Pb4InTe5 (I4/mmm, no. 139) was studied in GGA-PBE (remark: doubtful: the k-mesh, or the interpolation on it, may be too coarse), where its average DOS within approximately ±0.2 eV of the Fermi level equals 0.165 states/eV per atom.

Within WC, ordered Hf0.75Zr0.25O2 (P-4m2, no. 115) (+2% equibiaxial strain in (100)) is found to have a computed minimum direct energy gap of 4.189 eV.

Within GGA-PBE, ordered Ta0.375Nb0.625N (P3m1, no. 156) (-0.8% equibiaxial strain in (0001)) is found to have an average DOS within approximately ±0.4 eV of the Fermi level of 0.101 states/eV per atom.

Within GGA-PBEsol, BiBa2SbO6 (P4/mmm, no. 123) is found to have a volumetric mass density of 7.362 g/cm³, a mean nearest-neighbour distance of 2.282 Å, a unit-cell parameter a of 4.298 Å, a unit-cell parameter c of 8.564 Å and an average distance from the Sb site to its 2 nearest neighbors of 2.010 Å.

Within PET-OMat-S (machine-learned potential), Al4Ni3Pt (R3, no. 146) is found to have a formation enthalpy of -0.74 eV/atom.

CrHgMgF6 (P4_2nm, no. 102) was studied in PBE+U, where its highest spin moment of any atom equals 3.760 μ_B.

W2MoO9 (Cmmm) was studied in PET-MAD-S 1.6 (machine-learned potential), where its bulk modulus K equals 167 GPa.

Al3PAs2 (Cc, no. 9) was studied in GGA-PBE, where its V/N equals 22.6 Å³/atom.

Zr2NbTe6 (C2/m, no. 12) was studied in GGA-PBEsol, where its volumetric mass density equals 7.072 g/cm³, its mean nearest-neighbour distance equals 2.832 Å, its unit-cell parameter a equals 19.65 Å, its cell length b equals 3.776 Å, its unit-cell parameter c equals 6.588 Å and its lattice parameter β (conventional cell) equals 90.09 degrees.

TaBiPb2O6 (P4/mmm, no. 123) (under 9 GPa pressure) was studied in GGA-PBEsol, where its average DOS within approximately ±0.2 eV of the Fermi level equals 0.214 states/eV per atom.

zinc-blende mercury(II) telluride (+1.6% uniaxial strain parallel to [001]) was studied in PBE0, where its computed Eg equals 0.00 eV. In experiments on unstrained HgTe (F-43m), the band gap is 0 eV (a semimetal, at an unstated temperature).

Within PBE+D3(BJ), Sn3ZnO4 (P-1) is found to have a formation enthalpy of -1.25 eV/atom.

Within r²SCAN, orthorhombic molybdenum hemicarbide (+3% equibiaxial strain in (001)) is found to have a computed Eg of 0.00 eV. Measurements on unstrained Mo2C (Pbcn) find a band gap of 0 eV (a metal, no gap).

Within rSCAN, Nb3NaK2Se9 (P3m1, no. 156) is found to have a computed Eg of 0.30 eV.

ordered In0.25Ga0.25Al0.5Sb (Pmm2, no. 25) was studied in GGA-PBE (remark: without LO-TO splitting), where its highest optical phonon frequency at Γ equals 311 1/cm.

ordered Ta0.4Nb0.6C (Immm, no. 71) (at the lattice parameters of Ta2Nb3N5) was studied in r²SCAN (remark: doubtful), where its average DOS within approximately ±0.2 eV of the Fermi level equals 0.309 states/eV per atom.

PbSiCSn (Pmm2, no. 25) was studied in PET-OMat-S (machine-learned potential), where its lowest zone-center optical phonon frequency (negative if imaginary) equals 44.54 1/cm.

Y2ScInN4 (Pmmm) (+4.5% shear strain between [100] and [010]) was studied in TPSS, where its hole effective mass (harmonic mean over directions) equals 0.339 m_0, its energy relative to the unstrained structure equals 10.69 meV/atom and its shear stress component equals 5.615 GPa.

ordered InSe0.75S0.25 (P3m1, no. 156) (P3m1 configuration, 0% heteroatomic pairs) was studied in PBE+D3, where its electron effective mass m* equals 0.08 m_0.

ordered Ge0.75Si0.25O2 (R-3, no. 148) (-1% equibiaxial strain in (10-10)) was studied in GGA-PBEsol, where its energy relative to the unstrained structure equals 3.235 meV/atom and its mean biaxial stress (tension positive) equals -6.017 GPa.

ordered Sn0.25Ge0.25Si0.5O2 (Cmm2, no. 35) (+2.4% uniaxial strain parallel to [100]) was studied in GGA-PBEsol, where its unit-cell parameter a equals 6.276 Å, its cell length b equals 6.289 Å, its unit-cell parameter c equals 5.722 Å, its volumetric mass density equals 5.522 g/cm³, its mean nearest-neighbour distance equals 1.816 Å and its minimum distance from Si to its nearest neighbors equals 1.775 Å.

L10 iron palladium (P4/mmm, no. 123) was studied in r²SCAN, where its magnetization M equals 1.75 Bohr magnetons per atom. As measured, FePd (alloy, Fm-3m) has a saturation moment per atom of 1.685 μB (magnetic induction).

Within GGA-PBE, HfZrNbN3 (P3m1) is found to have a formation enthalpy of -1.58 eV/atom.

CrTiCN (Pmmm) (+1.5% shear strain between [010] and [001]) was studied in GGA-PBEsol, where its average DOS within approximately ±0.4 eV of the Fermi level equals 0.244 states/eV per atom, its highest spin moment of any atom equals 2.048 μ_B, its energy relative to the unstrained structure equals 1.190 meV/atom and its shear stress component equals 2.782 GPa.